DFT results

copper aluminum gallium oxide (Cu3AlGa2O6) (space group C2/m) was studied in DFT-PBEsol, where its Hill-averaged shear modulus GH equals 68.09 GPa, its aggregate Young's modulus Y (VRH) equals 180.4 GPa, its highest Γ-point phonon frequency of the simulation cell equals 720.9 cm⁻¹, its alloy formation enthalpy from the R-3m parent compounds CuGaO2 and CuAlO2 equals 4.966 meV per atom, its Poisson's ratio νH in the Hill approximation equals 0.325 and its vL (polycrystal) equals 6.667 km/s. Within PET-OMAD-S (machine-learned potential), Li2AuGa (space group F-43m) is found to have a Hill-averaged shear modulus GH of 28.89 GPa, an aggregate Young's modulus Y (VRH) of 75.84 GPa, an elastic tensor component C11 of 81.38 GPa, an elastic tensor component C12 of 60.43 GPa, an elastic tensor component C44 of 55.33 GPa and a Poisson's ratio νH in the Hill approximation of 0.312. Experiment gives CdSe (P63mc) a shear modulus of 15 GPa (polycrystal, 298 K), a Young's modulus of 42 GPa, a Poisson's ratio of 0.37, a longitudinal speed of sound of 3.68 km/s (polycrystal, 295 K, ultrasonic pulse-echo), a transverse speed of sound of 1.59 km/s and a Debye temperature of 181.7 K (at 0 K). cadmium selenide (CdSe) (space group Cmc21) was studied in DFT-PBEsol, where its Hill-averaged shear modulus GH equals 14.89 GPa, its aggregate Young's modulus Y (VRH) equals 40.79 GPa, its Poisson's ratio νH in the Hill approximation equals 0.370, its vL (polycrystal) equals 3.581 km/s, its transverse wave speed cT in a polycrystalline solid equals 1.627 km/s and its Debye temperature derived from elastic moduli equals 179.3 K. Ti2Mo2CN (space group I-4m2) was studied in MACE-MPA-0 (machine-learned potential), where its Hill-averaged shear modulus GH equals 84.40 GPa, its aggregate Young's modulus Y (VRH) equals 215.8 GPa, its elastic tensor component C11 equals 417.9 GPa, its elastic tensor component C12 equals 157.5 GPa, its elastic tensor component C13 equals 107.7 GPa and its elastic tensor component C33 equals 137.6 GPa. Experimentally, CuBr (F-43m) at ambient pressure has a C11 of 43.5 GPa, a C12 of 34.9 GPa and a C44 of 14.7 GPa. Within DFT-PBEsol, γ-CuBr (under 2 GPa pressure) is found to have a Hill-averaged shear modulus GH of 11.45 GPa, an aggregate Young's modulus Y (VRH) of 32.46 GPa, an elastic tensor component C11 of 73.32 GPa, an elastic tensor component C12 of 61.10 GPa and an elastic tensor component C44 of 17.42 GPa. As measured, NaF (Fm-3m) has a shear modulus of 31.3 GPa (298 K, Hill average of single-crystal elastic constants, ultrasonic), a Young's modulus of 77 GPa (polycrystal, 298 K), a C11 of 97.1 GPa (villiaumite, single crystal, 298 K), a C12 of 24.4 GPa (rock-salt), a C44 of 28 GPa (single crystal, 298 K, adiabatic) and a Poisson's ratio of 0.236 (NaCl structure, polycrystal, 298 K, Voigt-Reuss-Hill average of single-crystal constants, from single-crystal elastic constants). rock salt NaF (space group Fm-3m) was studied in DFT-PBEsol, where its Hill-averaged shear modulus GH equals 32.19 GPa, its aggregate Young's modulus Y (VRH) equals 79.48 GPa, its elastic tensor component C11 equals 105.7 GPa, its elastic tensor component C12 equals 22.06 GPa, its elastic tensor component C44 equals 26.99 GPa and its Poisson's ratio νH in the Hill approximation equals 0.235. In experiments on MgAgSb (I-4c2), the Young's modulus is 55 GPa (polycrystal, nanostructure, indentation). Within PET-OMAD-S (machine-learned potential), magnesium silver antimonide (MgAgSb) (space group F-43m) is found to have a Hill-averaged shear modulus GH of 15.25 GPa, an aggregate Young's modulus Y (VRH) of 42.26 GPa, an elastic tensor component C11 of 69.18 GPa, an elastic tensor component C12 of 58.21 GPa, an elastic tensor component C44 of 29.32 GPa and a Poisson's ratio νH in the Hill approximation of 0.386. When Mg2Sn (Fm-3m) is measured, the shear modulus is 34.2 GPa (Voigt average from measured stiffnesses), the C11 is 82 GPa, the C12 is 20.8 GPa and the C44 is 36.6 GPa. antifluorite Mg2Sn (space group Fm-3m) was studied in DFT-PBEsol, where its Hill-averaged shear modulus GH equals 29.02 GPa, its aggregate Young's modulus Y (VRH) equals 71.49 GPa, its elastic tensor component C11 equals 80.87 GPa, its elastic tensor component C12 equals 26.17 GPa, its elastic tensor component C44 equals 30.19 GPa and its highest Γ-point phonon frequency of the simulation cell equals 286.1 cm⁻¹. In4AsN3 (space group P-43m) was studied in PET-OMAD-S (machine-learned potential), where its Hill-averaged shear modulus GH equals 34.07 GPa, its aggregate Young's modulus Y (VRH) equals 91.85 GPa, its highest Γ-point phonon frequency of the simulation cell equals 469.7 cm⁻¹, its alloy formation enthalpy from the F-43m parent compounds InAs and InN equals 166.3 meV per atom, its Poisson's ratio νH in the Hill approximation equals 0.348 and its Vickers hardness (empirical model) equals 5.144 GPa. When RbBr (Fm-3m) is measured, the shear modulus is 6.5 GPa (298 K, Hill average of single-crystal elastic constants, ultrasonic), the Young's modulus is 17 GPa (polycrystal, 298 K), the C11 is 31.63 GPa (300 K), the C12 is 4.8 GPa (single crystal) and the C44 is 3.9 GPa (single crystal, 298 K, adiabatic). Within DFT-PBEsol, rock salt RbBr (space group Fm-3m) is found to have a Hill-averaged shear modulus GH of 6.94 GPa, an aggregate Young's modulus Y (VRH) of 17.87 GPa, an elastic tensor component C11 of 33.66 GPa, an elastic tensor component C12 of 4.12 GPa, an elastic tensor component C44 of 3.96 GPa and a highest Γ-point phonon frequency of the simulation cell of 90.17 cm⁻¹. As measured, unstrained PbTiO3 (P4mm) has a Young's modulus of 81 GPa (298 K). As measured, unstrained PbTiO3 (tetragonal perovskite, P4mm) has a Poisson's ratio of 0.2. Within DFT-PBEsol, PbTiO3 (space group P4mm) (+0.75% biaxial strain in the (001) plane) (remark: doubtful) is found to have a Hill-averaged shear modulus GH of 51.98 GPa, an aggregate Young's modulus Y (VRH) of 131.5 GPa and a Poisson's ratio νH in the Hill approximation of 0.265. As measured, InN (P63mc) has a C11 of 225 GPa (film, grazing-incidence inelastic x-ray scattering), a C13 of 108 GPa (film, grazing-incidence inelastic x-ray scattering) and a C33 of 265 GPa (film, grazing-incidence inelastic x-ray scattering). As measured, unstrained InN (P63mc) has a C12 of 104 GPa (298 K). indium nitride (InN) (biaxial ε∥ = -2.4%, (0001) plane) was studied in DFT-PBEsol, where its Hill-averaged shear modulus GH equals 52.28 GPa, its aggregate Young's modulus Y (VRH) equals 140.9 GPa, its elastic tensor component C11 equals 230.3 GPa, its elastic tensor component C12 equals 127.0 GPa, its elastic tensor component C13 equals 101.5 GPa and its elastic tensor component C33 equals 264.7 GPa. In the lab, CaF2 (Fm-3m) shows a shear modulus of 42 GPa (cubic, 293 K, polycrystal average from single-crystal data), a Young's modulus of 96 GPa, a C11 of 164.2 GPa (298 K, adiabatic), a C12 of 47 GPa (single crystal, 298 K) and a C44 of 34.7 GPa (cubic, single crystal, 298 K). α-CaF2 was studied in DFT-PBEsol, where its Hill-averaged shear modulus GH equals 42.22 GPa, its aggregate Young's modulus Y (VRH) equals 109.0 GPa, its elastic tensor component C11 equals 166.8 GPa, its elastic tensor component C12 equals 47.02 GPa and its elastic tensor component C44 equals 33.32 GPa. Within PET-OMAD-S (machine-learned potential), cadmium mercury sulfide (CdHg3S4) (space group P-43m) is found to have a Hill-averaged shear modulus GH of 14.79 GPa, an aggregate Young's modulus Y (VRH) of 40.95 GPa, a highest Γ-point phonon frequency of the simulation cell of 274.5 cm⁻¹, an alloy formation enthalpy from the F-43m parent compounds HgS and CdS of 2.313 meV per atom, a Poisson's ratio νH in the Hill approximation of 0.384 and a vL (polycrystal) of 3.365 km/s. MgGeN2 (space group R-3m) (ε_[0001] = -0.8%, uniaxial) was studied in DFT-PBEsol, where its Hill-averaged shear modulus GH equals 155.8 GPa, its aggregate Young's modulus Y (VRH) equals 372.2 GPa, its elastic tensor component C11 equals 456.9 GPa, its elastic tensor component C12 equals 115.1 GPa and its elastic tensor component C13 equals 61.97 GPa. Within DFT-PBEsol, cadmium mercury sulfide (CdHgS2) (space group R3m) is found to have a Hill-averaged shear modulus GH of 16.37 GPa, an aggregate Young's modulus Y (VRH) of 45.06 GPa, an elastic tensor component C11 of 89.17 GPa, an elastic tensor component C12 of 50.23 GPa, an elastic tensor component C13 of 43.89 GPa and an elastic tensor component C33 of 92.86 GPa. yttrium scandium aluminum nitride (YScAlN3) (space group P3m1) was studied in PET-OMat-S+D3(BJ) (machine-learned potential), where its Hill-averaged shear modulus GH equals 119.9 GPa, its aggregate Young's modulus Y (VRH) equals 299.5 GPa, its elastic tensor component C11 equals 365.2 GPa, its elastic tensor component C12 equals 134.2 GPa, its elastic tensor component C13 equals 94.75 GPa and its elastic tensor component C33 equals 415.8 GPa. Within PET-OMat-S (machine-learned potential), Ga2AlNAs2 (space group I-4m2) is found to have a Hill-averaged shear modulus GH of 46.26 GPa, an aggregate Young's modulus Y (VRH) of 116.8 GPa, an elastic tensor component C11 of 158.4 GPa, an elastic tensor component C12 of 32.37 GPa, an elastic tensor component C13 of 58.56 GPa and an elastic tensor component C33 of 120.7 GPa. Within PET-OMAD-S (machine-learned potential), antifluorite K2O (space group Fm-3m) is found to have a Hill-averaged shear modulus GH of 12.49 GPa, an aggregate Young's modulus Y (VRH) of 32.98 GPa, an elastic tensor component C11 of 63.06 GPa, an elastic tensor component C12 of 14.32 GPa, an elastic tensor component C44 of 7.71 GPa and a Poisson's ratio νH in the Hill approximation of 0.320. Within PET-OMAD-S (machine-learned potential), barium magnesium arsenide (BaMg2As2) (space group C2/m) is found to have a Hill-averaged shear modulus GH of 32.51 GPa, an aggregate Young's modulus Y (VRH) of 79.19 GPa, a highest Γ-point phonon frequency of the simulation cell of 286.7 cm⁻¹, a Poisson's ratio νH in the Hill approximation of 0.218, a vL (polycrystal) of 4.628 km/s and a transverse wave speed cT in a polycrystalline solid of 2.780 km/s. Within DFT-PBEsol, potassium hydride (KH) (space group Fm-3m) is found to have a Hill-averaged shear modulus GH of 11.16 GPa, an aggregate Young's modulus Y (VRH) of 26.78 GPa, an elastic tensor component C11 of 32.19 GPa, an elastic tensor component C12 of 6.17 GPa and an elastic tensor component C44 of 10.08 GPa. Within DFT-PBE, antifluorite Li2S (space group Fm-3m) is found to have a Hill-averaged shear modulus GH of 33.07 GPa, an aggregate Young's modulus Y (VRH) of 78.04 GPa, an elastic tensor component C11 of 84.17 GPa, an elastic tensor component C12 of 18.87 GPa and an elastic tensor component C44 of 33.35 GPa. When unstrained ZnSe (F-43m) is measured, the shear modulus is 29.1 GPa and the Young's modulus is 67.2 GPa (polycrystal, 298 K, chemical vapour deposited). When unstrained ZnSe (zinc blende, F-43m) is measured, the Poisson's ratio is 0.28. zinc selenide (ZnSe) (ε_[001] = -2.4%, uniaxial) was studied in DFT-PBEsol, where its Hill-averaged shear modulus GH equals 28.58 GPa, its aggregate Young's modulus Y (VRH) equals 75.15 GPa, its elastic strain energy equals 2.113 meV per atom, its uniaxial stress (tension positive) equals -1.157 GPa and its Poisson's ratio νH in the Hill approximation equals 0.315. In the lab, unstrained SnO2 (P42/mnm) shows a shear modulus of 101.8 GPa (single crystal, average of measured elastic constants), a Young's modulus of 263 GPa (298 K) and a C12 of 177.2 GPa (single crystal). In the lab, unstrained SnO2 (cassiterite (rutile structure), P42/mnm) shows a C11 of 261.7 GPa (298 K) and a C13 of 155.5 GPa (298 K). rutile SnO2 (biaxial ε∥ = -2%, (001) plane) was studied in DFT-PBEsol, where its Hill-averaged shear modulus GH equals 88.76 GPa, its aggregate Young's modulus Y (VRH) equals 234.5 GPa, its elastic tensor component C11 equals 256.6 GPa, its elastic tensor component C12 equals 199.7 GPa and its elastic tensor component C13 equals 166.9 GPa. Experiment gives Pd (Fm-3m) a shear modulus of 44 GPa (ultrasonic pulse-echo overlap), a Young's modulus of 123 GPa (polycrystal, conventional grain size), a C11 of 226.2 GPa (280 K), a C12 of 176 GPa (cubic, single crystal, 298 K, adiabatic), a C44 of 71.2 GPa (0 K, adiabatic) and a Poisson's ratio of 0.39 (fcc, 298 K, annealed). Within DFT-PBEsol, Pd is found to have a Hill-averaged shear modulus GH of 51.66 GPa, an aggregate Young's modulus Y (VRH) of 143.0 GPa, an elastic tensor component C11 of 243.7 GPa, an elastic tensor component C12 of 186.7 GPa, an elastic tensor component C44 of 76.86 GPa and a Poisson's ratio νH in the Hill approximation of 0.384. cristobalite-type BPO4 (space group I-4) (biaxial ε∥ = +0.5%, (110) plane) was studied in DFT-PBEsol, where its Hill-averaged shear modulus GH equals 59.72 GPa, its aggregate Young's modulus Y (VRH) equals 131.9 GPa, its elastic strain energy equals 0.218 meV per atom, its average in-plane stress (tensile positive) equals 0.824 GPa and its Poisson's ratio νH in the Hill approximation equals 0.104. gallium aluminum nitride (GaAlN2) (space group P4/mmm) (biaxial ε∥ = +2.4%, (001) plane) was studied in DFT-PBEsol, where its Hill-averaged shear modulus GH equals 167.3 GPa, its aggregate Young's modulus Y (VRH) equals 399.8 GPa, its elastic tensor component C11 equals 452.4 GPa, its elastic tensor component C12 equals -8.39 GPa and its elastic tensor component C13 equals 169.4 GPa. As measured, KBr (Fm-3m) has a shear modulus of 7.86 GPa (NaCl structure, polycrystal, 298 K, Voigt-Reuss-Hill average of single-crystal constants, from single-crystal elastic constants), a Young's modulus of 26.9 GPa (cubic, single crystal), a C11 of 35 GPa (NaCl type, single crystal), a C12 of 5.8 GPa (adiabatic) and a C44 of 5.1 GPa (rock-salt, single crystal, 293 K). NaCl-type KBr was studied in DFT-PBEsol, where its Hill-averaged shear modulus GH equals 8.32 GPa, its aggregate Young's modulus Y (VRH) equals 21.29 GPa, its elastic tensor component C11 equals 38.56 GPa, its elastic tensor component C12 equals 4.79 GPa and its elastic tensor component C44 equals 4.96 GPa. cubic AlP (biaxial ε∥ = +2.4%, (001) plane) was studied in DFT-PBEsol, where its Hill-averaged shear modulus GH equals 45.42 GPa, its aggregate Young's modulus Y (VRH) equals 114.3 GPa, its elastic strain energy equals 8.791 meV per atom, its average in-plane stress (tensile positive) equals 2.812 GPa and its Poisson's ratio νH in the Hill approximation equals 0.259. Measurements on BN (cubic, F-43m) find a Poisson's ratio of 0.121 (298 K, isotropic aggregate average from single-crystal elastic constants). Measurements on unstrained BN (cubic, F-43m) find a shear modulus of 409 GPa. Measurements on unstrained BN (hexagonal, P63/mmc) find a Young's modulus of 33.8 GPa (ceramic, 298 K, hot-pressed, perpendicular to pressing direction). Within DFT-PBEsol, wurtzite BN (shear strain of +3% between the [1-100] and [0001] directions) is found to have a Hill-averaged shear modulus GH of 390.0 GPa, an aggregate Young's modulus Y (VRH) of 875.1 GPa, an elastic strain energy of 5.519 meV per atom, a tangential stress of 10.01 GPa and a Poisson's ratio νH in the Hill approximation of 0.122. AlBN2 (space group R3m) was studied in DFT-PBEsol, where its Hill-averaged shear modulus GH equals 141.5 GPa, its aggregate Young's modulus Y (VRH) equals 357.9 GPa, its elastic tensor component C11 equals 435.1 GPa, its elastic tensor component C12 equals 174.6 GPa and its elastic tensor component C13 equals 100.6 GPa. magnesium copper oxide (MgCuO2) (space group R3m) was studied in MACE-MPA-0 (machine-learned potential), where its Hill-averaged shear modulus GH equals 30.99 GPa, its aggregate Young's modulus Y (VRH) equals 85.53 GPa, its elastic tensor component C11 equals 185.7 GPa, its elastic tensor component C12 equals 109.4 GPa, its elastic tensor component C13 equals 76.51 GPa and its elastic tensor component C33 equals 177.7 GPa.